Calculations on CuAuO (I4/mmm) with HSE06 yield a formation enthalpy of -0.07 eV/atom.
With r2SCAN, we obtain for Hf3Cu2AuIn3 (I-4m2) a formation enthalpy of -0.31 eV/atom.
Measurements on LiMn2O4 (Fd-3m) find a formation enthalpy of -1381 kJ/mol (298 K). With r2SCAN+U, we obtain for LiMn2O4 (P2/m) a formation enthalpy of -2.00 eV/atom.
Calculations on Na2BaSb2 (I4/mmm) with r2SCAN+rVV10 yield a formation enthalpy of -0.80 eV/atom.